M06 predicts that CdZnSe2 in I-42d has a calculated widest gap in the density of states around E_F of 2.223 eV and a calculated HOMO-LUMO energy gap ΔE_HL of 2.223 eV. In the lab, CdZnSe2 (alloy, F-43m) shows a band gap of 2.1 eV (experimental value quoted from Adachi's 2009 compilation).

TASK gives I substituting for Te (site 1 of 2) in Mg2Cd2SeTe3 in Pmm2 (1 in 12) a calculated widest gap in the density of states around E_F of 2.495 eV and a calculated HOMO-LUMO energy gap ΔE_HL of 0.000 eV.

r2SCAN+rVV10 gives a neutral molybdenum antisite on the hafnium site in HfMoO4 in No. 141 (supercell of 24 atoms) a calculated widest gap in the density of states around E_F of 1.475 eV and a calculated HOMO-LUMO energy gap ΔE_HL of 1.475 eV.

HSE06 predicts that ordered In0.5Ga0.5P in No. 115 has a calculated widest gap in the density of states around E_F of 1.804 eV and a calculated HOMO-LUMO energy gap ΔE_HL of 1.804 eV. When In0.5Ga0.5P (alloy, F-43m) is measured, the band gap is 1.9 eV (295 K).

SCAN gives ordered Mg0.875Zn0.125O in No. 8 a calculated widest gap in the density of states around E_F of 3.426 eV and a calculated HOMO-LUMO energy gap ΔE_HL of 3.426 eV.

r2SCAN+rVV10 gives phosphorus substituting for nitrogen in ordered MgSn0.5Si0.5N2 in No. 121 (doped with 12.5% phosphorus) a calculated widest gap in the density of states around E_F of 0.747 eV and a calculated HOMO-LUMO energy gap ΔE_HL of 0.747 eV.

rVV10 predicts that In substituting for Fe in FeZrBr6 in C2/m (1 in 4) (remark: doubtful: the moment doesn't fit the electron count, so bands are partly filled on this k-mesh) has a calculated widest gap in the density of states around E_F of 0.721 eV and a calculated HOMO-LUMO energy gap ΔE_HL of 0.000 eV.

HSE06 gives NaIn2BiI6 in No. 146 a calculated widest gap in the density of states around E_F of 2.566 eV and a calculated HOMO-LUMO energy gap ΔE_HL of 2.566 eV.